Simulation summary

At the HSE06 level, Ti3Ir2NiGa2Si in Amm2 shows a cell volume per atom of 14.2 A^3/atom. According to GGA-PBEsol, Na$_{3}$Ba$_{3}$AsSb$_{2}$ in P$\bar{6}$2m has a cell volume per atom of 32.8 A^3/atom. At the HSE06 level, PdCuIn4 in P4/mmm shows a cell volume per atom of 21.6 A^3/atom. According to rev-vdW-DF2, Sb$_{2}$AsTeSe in C2/m has a cell volume per atom of 28.1 A^3/atom. At the MACE-MPA-0 (machine-learned potential) level, YMnGe in P4/nmm shows a cell volume per atom of 19.5 A^3/atom. Experiment gives YMnGe (Pnma) a volume of 19.69 Å³/atom (diffraction). At the GGA-PBEsol level, TiIrP in P$\bar{6}$2m shows a cell volume per atom of 13.7 A^3/atom. At the PET-OMat-S (machine-learned potential) level, HfNiAl in P-62m shows a cell volume per atom of 15.6 A^3/atom. According to MACE-MPA-0 (machine-learned potential), Ta$_{2}$WMoC$_{4}$ in P3m1 has a cell volume per atom of 10.9 A^3/atom. At the r²SCAN level, AuGa in Pnma shows a cell volume per atom of 17.7 A^3/atom. In the lab, it shows a volume of 17.14 Å³/atom (diffraction). According to PET-MAD-S 1.6 (machine-learned potential), TlInF$_{3}$ in C2/m has a cell volume per atom of 18.4 A^3/atom. According to MACE-MPA-0 (machine-learned potential), AlB2-type BaGa$_{2}$ in P6/mmm has a cell volume per atom of 29.2 A^3/atom. At the Stillinger-Weber (force field) level, CdHg4ZnS6 in Cm shows a cell volume per atom of 24.1 A^3/atom. According to MACE-MPA-0 (machine-learned potential), LaCu$_{2}$Zn$_{4}$ in I4/mmm has a cell volume per atom of 16.7 A^3/atom. At the GGA-PBEsol level, LuScTa2O8 in P2 shows a cell volume per atom of 12.0 A^3/atom. According to r²SCAN, Fr2KCl3 in P-3m1 has a cell volume per atom of 40.2 A^3/atom. According to r²SCAN, IrPt$_{4}$ in I4/m has a cell volume per atom of 15.1 A^3/atom. At the GGA-PBEsol level, TaV2Co5 in I4/mmm shows a cell volume per atom of 11.4 A^3/atom. At the r²SCAN level, ZrPd$_{8}$ in Immm shows a cell volume per atom of 15.4 A^3/atom. At the PET-OMAD-S (machine-learned potential) level, RhCu$_{5}$ in Pm shows a cell volume per atom of 11.8 A^3/atom. According to EAM (force field), Ta$_{5}$W$_{3}$ in Im$\bar{3}$m has a cell volume per atom of 17.0 A^3/atom. At the GGA-PBEsol level, VIr$_{3}$In$_{2}$ in P4/mmm shows a cell volume per atom of 15.5 A^3/atom. According to MACE-MPA-0 (machine-learned potential), UFeSi in Pnma has a cell volume per atom of 15.3 A^3/atom. In the lab, it shows a volume of 16.23 Å³/atom (diffraction). At the GGA-PBEsol level, Fe$_{4}$Ge in I4/m shows a cell volume per atom of 11.3 A^3/atom. According to LDA, Na$_{4}$GaI$_{5}$ in C2/m has a cell volume per atom of 31.5 A^3/atom. According to r²SCAN, WMoRuPt in Pmmm has a cell volume per atom of 14.9 A^3/atom. At the PET-MAD-S 1.6 (machine-learned potential) level, Hf$_{3}$TiZn in Cmcm shows a cell volume per atom of 19.7 A^3/atom. At the r2SCAN+D3(BJ)-ATM level, HfGeO$_{4}$ in I4$_{1}$/amd shows a cell volume per atom of 11.6 A^3/atom. In experiments on HfGeO4 (I41/a), the volume is 10.34 Å³/atom (diffraction). At the SevenNet-0 (machine-learned potential) level, Ir6Zn3AlGa2 in Cmmm shows a cell volume per atom of 14.2 A^3/atom. According to PET-MAD-S 1.6 (machine-learned potential), V$_{2}$Al$_{3}$ in Cmcm has a cell volume per atom of 14.5 A^3/atom. According to GGA-PBEsol, ZnIn2Se3S in Cm has a cell volume per atom of 25.8 A^3/atom. At the PBEsol+D3 level, Zn$_{2}$SnGeAs$_{4}$ in C2 shows a cell volume per atom of 23.5 A^3/atom. At the PET-MAD-S 1.6 (machine-learned potential) level, Y$_{4}$RuSe$_{3}$ in Cmmm shows a cell volume per atom of 24.6 A^3/atom.